Computed values

We ran r2SCAN+rVV10 on the neutral point defect V_{S} (site 2 of 4) in Pb₆S₄SeTe (space group Cm) (36-atom cell) and found that its computed largest eigenvalue gap in the neighborhood of the Fermi level is 0.821 eV and its computed electronic gap between occupied and empty levels is 0.821 eV.
When the neutral point defect V_{O} (site 3 of 4) in Mg₇NiO₈ (space group P4/mmm) (32-atom cell) is calculated with HSE06 hybrid DFT (remark: doubtful), the computed largest eigenvalue gap in the neighborhood of the Fermi level is 1.257 eV.
We ran PBEsol0 on a neutral Bi vacancy (8-fold site) in Ba4Bi2O (space group P21/m) (28-atom cell) (remark: doubtful: the k-mesh, or the interpolation on it, may be too coarse) and found that its computed largest eigenvalue gap in the neighborhood of the Fermi level is 0.878 eV and its computed electronic gap between occupied and empty levels is 0.878 eV.
When the neutral point defect V_{Se} (next to 1 Hf and 2 Zr) in a sheet of Hf₂S₄Se₂Zr (27-atom cell) is calculated with HSE06 hybrid DFT, the computed largest eigenvalue gap in the neighborhood of the Fermi level is 1.449 eV and the maximum spin magnetic moment on a single atom is 0.462 μ_B.
When the point defect O_{Br} in ordered Ca₂NBr₀.₅I₀.₅ (space group R3̄m) (1 in 4) is calculated with EV93 (remark: doubtful), the computed largest eigenvalue gap in the neighborhood of the Fermi level is 2.412 eV.
We ran HISS on the point defect Pd_{Zr} in Te₅Zr (space group Cmcm) (1 in 6) (remark: doubtful) and found that its computed largest eigenvalue gap in the neighborhood of the Fermi level is 0.252 eV and its computed electronic gap between occupied and empty levels is 0.252 eV. In experiments on undoped Te5Zr (Cmcm), the optical gap is 0.07 eV (single crystal, sample B, sample-dependent absorption onset, optical conductivity).
When the point defect P_{S} in KS₂Sc (space group R3̄m) (1 in 14) is calculated with DD-RSH-CAM (remark: doubtful), the computed largest eigenvalue gap in the neighborhood of the Fermi level is 1.452 eV.
When the point defect P_{O} (next to 2 Al) in Al₂O₆Sr₃ (space group I4/mmm) (1 in 24) is calculated with r2SCAN meta-GGA, the computed largest eigenvalue gap in the neighborhood of the Fermi level is 1.212 eV and the computed electronic gap between occupied and empty levels is 1.212 eV. Measurements on undoped Al2O6Sr3 (Pa-3) find a band gap of 6.3 eV.
We ran AM05 on Bi substituting for Pb (site 4 of 5) in Pb5SnSSe5 (space group P1) (1 in 15) and found that its computed largest eigenvalue gap in the neighborhood of the Fermi level is 0.287 eV and its computed electronic gap between occupied and empty levels is 0.000 eV.
When Ge substituting for N (4-fold site) in LaTaN2O (space group P21/m) (1 in 12) is calculated with r2SCAN+D3(BJ), the computed largest eigenvalue gap in the neighborhood of the Fermi level is 0.781 eV and the computed electronic gap between occupied and empty levels is 0.781 eV. In the lab, undoped LaTaN2O (monoclinic perovskite, C2/m) shows a band gap of 1.95 eV (powder, UV-vis diffuse reflectance).
We ran vdW-DF on the point defect Mo_{Nb} in tetragonal KNbO₃ (1 in 6) and found that its computed largest eigenvalue gap in the neighborhood of the Fermi level is 1.336 eV and its computed electronic gap between occupied and empty levels is 0.000 eV.
When BeSeTeZn (space group Pmm2) is calculated with HSE06 hybrid DFT, the computed largest eigenvalue gap in the neighborhood of the Fermi level is 2.293 eV and the computed electronic gap between occupied and empty levels is 2.293 eV.
We ran HSE12s on the neutral point defect Hᵢ in cotunnite-type CaF₂ (24-atom cell) and found that its computed largest eigenvalue gap in the neighborhood of the Fermi level is 4.853 eV, its computed electronic gap between occupied and empty levels is 4.853 eV, its net magnetic moment of the simulation cell (spin only) is 1 μ_B and its maximum spin magnetic moment on a single atom is 0.381 μ_B. Measurements on undoped CaF2 (fluorite, Fm-3m) find a band gap of 12.0 eV.
We ran r2SCAN meta-GGA on the neutral point defect As_{Al} (site 2 of 2) in AlAs₂B (space group R3m) (72-atom cell) and found that its computed largest eigenvalue gap in the neighborhood of the Fermi level is 0.497 eV and its computed electronic gap between occupied and empty levels is 0.497 eV.
When the neutral point defect Y_{Bi} in BiK₂S₄Y (space group P2/m) (32-atom cell) is calculated with r2SCAN meta-GGA, the computed largest eigenvalue gap in the neighborhood of the Fermi level is 2.866 eV and the computed electronic gap between occupied and empty levels is 2.866 eV.
We ran DD-r2SCANH on the point defect Si_{Bi} in orthorhombic BiCrO₃ (1 in 8) (remark: not the ground state) and found that its computed largest eigenvalue gap in the neighborhood of the Fermi level is 1.310 eV, its computed electronic gap between occupied and empty levels is 1.310 eV, its net magnetic moment of the simulation cell (spin only) is 23 μ_B and its maximum spin magnetic moment on a single atom is 2.550 μ_B. As measured, undoped BiCrO3 (monoclinic distorted perovskite, C2/c) has a band gap of 1.4 eV (powder, soft X-ray emission and absorption).